Formula & Space group & Case & Theory & Remark & Result & experiment \\
\hline
Ge2N2O & Cmc21 & -1% uniaxial strain along [010] & DFT-PBEsol & - & longest distance from Ge to its first shell of neighbours 1.834 Å; mean transverse strain 0.128 % & - \\
V2RhPt & P4/mmm & - & DFT-PBEsol & - & elastic constant C13 175.5 GPa; elastic constant C33 436.1 GPa; elastic constant C44 154.6 GPa; Poisson's ratio (Hill average) 0.286; longitudinal speed of sound in a polycrystal 5.985 km/s; transverse speed of sound in a polycrystal 3.279 km/s & - \\
HfWSnS$_{6}$ & R$\bar{3}$ & - & r2SCAN+rVV10 & - & formation energy -0.92 eV per atom & - \\
ScTi$_{4}$Al$_{5}$ & P4/mmm & - & PET-OMat-S (machine-learned potential) & - & formation energy -0.41 eV per atom & - \\
Ta8Ru & I4/mmm & - & DFT (r2SCAN) & - & volume 17.5 Å³ per atom & - \\
PtGeF$_{4}$ & Pmn2$_{1}$ & cell parameters taken from NiGeF$_{4}$ & DFT-PBEsol & - & density of states within about 0.4 eV of the Fermi level 0.451 states/eV per atom & - \\
NaAc$_{2}$FeO$_{6}$ & Fm$\bar{3}$m & - & hybrid DFT (HSE06) & not the ground state; doubtful & hole mass (harmonic mean over directions) 3.589 m_e & - \\
Sn$_{2}$W$_{2}$S$_{3}$Se$_{5}$ & P3m1 & - & r2SCAN+rVV10 & - & density of states within about 0.4 eV of the Fermi level 0.267 states/eV per atom & - \\
Nb2Mo5W5 & P2/c & -0.5% biaxial strain in the (001) plane & DFT-PBEsol & - & volume 15.7 Å³ per atom & - \\
Al6N5As & R3 & -1% biaxial strain in the (0001) plane & DFT-PBEsol & - & volume 11.9 Å³ per atom & - \\
Mg$_{2}$Mn$_{2}$S$_{3}$Se & R3m & cell parameters taken from Mg$_{2}$Cd$_{2}$S$_{3}$Se & PBEsol+DMFT & - & calculated band gap 2.59 eV & - \\
SrCF & C2/m & - & DFT-PBEsol & - & bulk modulus 57 GPa & - \\
rhombohedral tetraaluminium tricarbide & - & strained +1.12% in shear between [0001] and [11$\bar{2}$0] & DFT (LDA) & - & hole mass (harmonic mean over directions) 0.770 m_e; energy relative to the unstrained cell 0.481 meV/atom; shear stress 1.219 GPa & - \\
Zr$_{2}$PdAuGa$_{4}$ & Amm2 & - & MACE-MPA-0 (machine-learned potential) & - & formation energy -0.57 eV per atom & - \\
Ca$_{2}$NbO$_{4}$ & I4/mmm & - & DFT-PBEsol & without LO-TO splitting & highest zone-center phonon frequency 684 cm⁻¹ & - \\
cubic germanium(II) telluride & - & - & DFT (LDA) & - & volume 25.5 Å³ per atom & volume 27.16 Å³/atom (diffraction) \\
CH$_{3}$Cl$_{3}$Sn & Pnma & - & r2SCANh & - & calculated smallest direct gap 5.025 eV & - \\
C$_{48}$H$_{20}$Cl$_{4}$ & P$\bar{1}$ & - & v2-sregTM & - & calculated smallest direct gap 2.218 eV & - \\
YCoGe & P6$_{3}$/mmc & - & DFT-PBEsol & - & elastic constant C33 92.76 GPa; elastic constant C44 61.78 GPa; Poisson's ratio (Hill average) 0.328; longitudinal speed of sound in a polycrystal 4.822 km/s; transverse speed of sound in a polycrystal 2.439 km/s; elastic Debye temperature 314.1 K & - \\
Au$_{2}$GeSe$_{3}$ & P31m & - & hybrid DFT (HSE06) & - & calculated band gap 0.00 eV & - \\
Ge5Se7 & C2/m & - & DFT-PBEsol & - & density 5.737 g/cm³; mean distance to the nearest neighbour 2.584 Å; lattice constant a 12.42 Å; lattice constant b 3.739 Å; lattice constant c 11.73 Å; β of the conventional cell 103.3 ° & - \\
BaTiRuO6 & P-31m & - & DFT (r2SCAN) & - & formation energy -2.23 eV per atom & - \\
In$_{3}$GaTe$_{3}$Se & Cm & -0.75% uniaxial deformation along [010] & DFT (r2SCAN) & - & longest distance from Se to its first shell of neighbours 2.993 Å; mean transverse strain 0.260 % & - \\
ordered InTe$_{0.5}$Se$_{0.5}$ & P$\bar{6}$m2 & ordered P$\bar{6}$m2 structure with 0% unlike-atom pairs & HSE06+D3 & - & calculated band gap 0.85 eV & - \\